Simulation summary

Compound; Space group; System; Theory; Remark; Vacuum work function [eV]; experiment
fluorite-type lanthanum dihydride; Fm-3m; (110)-oriented surface, 9.9 Å thick layer; WC; -; 1.55; -
YSc2N3; P-3m1; (10-10) surface, 11.2 Å film; AM05; -; 2.97; -
HfZrSe2Te2; P2/m; sheet, 2 layers; LDA; -; 5.19; -
PtHgPb4; I422; (100) surface, 15.1 Å film; r²SCAN; -; 3.84; -
GaBaLiP2; I-4m2; (100)-oriented surface, 6.0 Å thick layer; GGA-PBE; -; 3.78; -
CdSnS2; P4/mmm; (110) surface, 11.1 Å film; PBE+D3(BJ); -; 4.16; -
PtSeTe; Cm; (010)-oriented surface, 5.9 Å thick layer; rev-vdW-DF2; -; 5.25; -
LaCI; C2/m; ultrathin sheet, thickness 1 layer; PBE+D3(BJ); -; 4.58; -
TaYSi2; Pmc2_1; (010)-oriented surface, 5.3 Å thick layer; r²SCAN; -; 3.41; -
B3 aluminium antimonide; -; (110)-oriented surface, 6.5 Å thick layer; GGA-PBEsol; -; 4.97; work function 4.86 eV ((110) face)
LuNbS6; Pm; sheet, 2 layers; LAK; doubtful; 6.22; -
Ba2GeSi; -; thin (010)-oriented layer, around 8 Å in thickness, indices relative to the ordered structure's axes, outermost Si exchanged for As; GGA-PBEsol; -; 3.17; -